La5Ag4Cu in P4/mmm
functional: MACE-MPA-0 (machine-learned potential)
volume per atom: 27.4 Å³ per atom

GeSiC(110) surface in I41md, 14.2 Å film
functional: HSE06
calculated minimum vertical band gap: 0.475 eV

Mn2CuAs2O8 in P-1, neutral oxygen-site vacancy (site 4 of 4), 26-atom cell
functional: HSE06
remark: doubtful
calculated largest gap near EF: 2.468 eV

elpasolite Rb2NaCrF6
functional: r2SCAN
maximum local spin moment: 2.549 μ_B

orthorhombic CdSnO3
functional: HSE06
calculated band gap: 2.61 eV
measured: band gap = 3.0 eV (powder)

FeBi2HfO6(010) surface in P21/c, 6.0 Å film
functional: HSE06
average nearest-neighbor distance: 2.005 Å
slab thickness between the outermost nuclei: 4.906 Å
separation of the closest pair of atoms: 1.915 Å

Rb2CrH5 in P4/mmm, neutral chromium-site vacancy, 32-atom cell
functional: HSE06
remark: not the ground state
calculated largest gap near EF: 1.905 eV
calculated energy gap between occupied and unoccupied states: 0.946 eV
total spin moment ms of the cell: 10 μ_B
maximum local spin moment: 2.938 μ_B

MgPt12Ga3 in P4/mmm, neutral platinum-on-gallium antisite defect (site 2 of 2), 32-atom cell
functional: r2SCAN
average DOS within approximately ±0.4 eV of the Fermi level: 0.736 states/eV per atom

AgCu8 in I4/mmm, magnesium-for-silver substitution, 1 in 5
functional: PET-OMAD-S (machine-learned potential)
substitution energy: -0.63 eV

In2GaAlAs4 in I-42m, Sn substituting for Ga, 1 in 5
functional: LDA
calculated energy gap between occupied and unoccupied states: 0.000 eV

FeNi7 in P4/mmm, neutral nickel-site vacancy (site 3 of 3), 32-atom cell
functional: r2SCAN
avg. 1NN radial relaxation around the defect (+ outward, − inward): -0.024 Å
largest atomic shift in the host crystal: 0.037 Å

Zr2O in P42/mnm, (001) surface, 4.9 Å film
functional: vdW-DF3-opt2
average DOS within approximately ±0.2 eV of the Fermi level: 0.757 states/eV per atom

ScGeTe3 in P21/m
functional: TM
remark: doubtful: it includes the strain energy of another functional's geometry
formation energy: -0.62 eV per atom

CdHg2SeO6(001) surface in P-1, 13.9 Å film
functional: r2SCAN
γ_surf: 0.31 J/m^2

ScRu2P2(100) surface in I4/mmm, 4.0 Å film
functional: r2SCAN+SOC
calculated band gap: 0.00 eV

Sr2Cu2Zn(100) surface in Immm, 6.3 Å film
functional: HISS
work function φ: 2.66 eV